Simulation summary

- 1T-PdSe2 [P-3m1]: rVV10 (remark: without LO-TO splitting) highest optical phonon frequency at Γ 210 cm⁻¹ [expt.: PdSe2 (orthorhombic puckered pentagonal layered, Pbca): highest zone-centre phonon = 271.5 cm⁻¹ (300 K, Raman)]
- monoclinic WAs2 [C2/m], +1.2% isotropic strain within the (010) plane: PBEsol density of electronic states g(E) within roughly 0.2 eV on either side of the Fermi level 0.411 states/eV per atom, strain-induced change in total energy 5.284 meV atom⁻¹, average in-plane stress (σxx + σyy)/2 (tensile > 0) 4.005 GPa
- tetragonal Sn4NiAu [P4/mmm]: PET-OMat-S (machine-learned potential) highest zone-center phonon frequency of the computed cell 146.5 cm⁻¹
- tetragonal AgBaC2 [P4/mmm]: OFR2 density of electronic states g(E) within roughly 0.2 eV on either side of the Fermi level 0.940 states/eV per atom